Simulation summary

According to PET-OMat-S (machine-learned potential), ordered InP$_{0.5}$As$_{0.5}$ in R3m has a volume of 28.0 Å³/atom.
At the PET-OMAD-S (machine-learned potential) level, InS$_2$Tl in I4/mcm shows a volume of 24.8 Å³/atom. In the lab, InS2Tl (P63/mmc) shows a volume of 23.43 Å³/atom (diffraction).
According to MACE-MPA-0 (machine-learned potential), AgMn2GaTe4 in I-42m (remark: not the ground state) has a volume of 32.2 Å³/atom.
According to GGA-PBEsol, Cl$_6$In$_2$Zr in P$\bar{3}$m1 has a volume of 27.7 Å³/atom.
According to rev-vdW-DF2, Ag$_2$HfLiNaS$_4$ in P$\bar{4}$2m (under biaxial strain of +1% in the (001) plane) has a volume of 25.3 Å³/atom.
At the r2SCAN meta-GGA level, LaAuSn in P63mc (+2% biaxial strain in the (0001) plane) shows a volume of 26.7 Å³/atom.
At the HSEsol level, CGe$_3$PbSi$_3$ in Pmm2 shows a volume of 19.8 Å³/atom.
At the PET-OMAD-S (machine-learned potential) level, chalcopyrite AgInSe$_2$ (uniaxial strain ε = -4.5% along [110]) shows a volume of 26.9 Å³/atom. In experiments on unstrained AgInSe2 (I-42d), the volume is 27.00 Å³/atom (diffraction).
According to r2SCAN meta-GGA, Cd$_2$MgSSeTe in Cm has a volume of 28.8 Å³/atom.
According to r2SCAN meta-GGA, Au$_2$SnY$_2$ in Immm has a volume of 23.7 Å³/atom.
At the PET-OMat-S (machine-learned potential) level, O$_6$V$_2$Zn in C2 (under biaxial strain of -1.5% in the (100) plane) shows a volume of 14.0 Å³/atom.
According to TM, PdAl in P213 has a volume of 14.3 Å³/atom.
At the r2SCAN meta-GGA level, Ag$_2$CaGeS$_4$ in I222 shows a volume of 21.9 Å³/atom.
According to HSE06 hybrid DFT, As$_2$BiIn$_4$N in R3m has a volume of 27.0 Å³/atom.
According to PET-OMat-S (machine-learned potential), CaCeLaZn in I4/mmm has a volume of 32.4 Å³/atom.
According to MACE-MPA-0 (machine-learned potential), Hf$_3$Ir$_2$TaTi$_6$ in R3m has a volume of 17.8 Å³/atom.
At the GGA-PBEsol level, AuIn in P6$_3$/mmc shows a volume of 21.9 Å³/atom.
At the SevenNet-0 (machine-learned potential) level, As$_2$LuTa in P6$_3$/mmc shows a volume of 20.1 Å³/atom.
At the r2SCAN meta-GGA level, LaO$_2$ in C2/m shows a volume of 15.5 Å³/atom.
At the r2SCAN meta-GGA level, Rb2GeF4Br2 in I4/mmm (+1.5% biaxial strain in the (100) plane) shows a volume of 25.5 Å³/atom.
At the r2SCAN meta-GGA level, full-Heusler AlFe$_2$Nb in Fm$\bar{3}$m (under biaxial strain of -1% in the (110) plane) shows a volume of 12.5 Å³/atom.
According to AM05, fluorite-type AuIn$_2$ (uniaxial strain ε = -0.8% along [111]) has a volume of 23.7 Å³/atom. Experimentally, unstrained AuIn2 (Fm-3m) has a volume of 22.91 Å³/atom (diffraction).
At the MACE-MPA-0 (machine-learned potential) level, AuO$_4$P in I$\bar{4}$ shows a volume of 13.5 Å³/atom.
According to DFT-LDA, AgCNS in R3m has a volume of 20.4 Å³/atom. In experiments on AgCNS (C2/c), the volume is 18.00 Å³/atom (293 K, diffraction).
According to vdW-DF-cx, Cd2Hg3SSeTe3 in Cm, no. 8 has a volume of 31.0 Å³/atom.
At the HSE06 hybrid DFT level, Br$_5$Fr$_2$P in I4mm shows a volume of 42.6 Å³/atom.
According to PET-OMAD-S (machine-learned potential), bcc Mo (under biaxial strain of -0.8% in the (110) plane) has a volume of 15.2 Å³/atom. Experiment gives unstrained Mo (Im-3m) a volume of 15.59 Å³/atom (diffraction).
According to TM, inverse perovskite OPbSr$_3$ has a volume of 27.4 Å³/atom. In experiments on OPbSr3 (Pm-3m), the volume is 27.32 Å³/atom (diffraction).
According to HSE06 hybrid DFT, BaGa$_4$S$_4$Se$_4$Sr in C222 (at 4 gigapascals) has a volume of 24.3 Å³/atom.
According to GGA-PBEsol, Zr6CuIn in Pm-3 has a volume of 20.5 Å³/atom.
At the HSE12 level, KLi$_2$Sb in R$\bar{3}$m shows a volume of 27.6 Å³/atom.
At the MACE-MPA-0 (machine-learned potential) level, Hg$_5$S$_2$Te$_4$Zn in P3m1 shows a volume of 32.5 Å³/atom.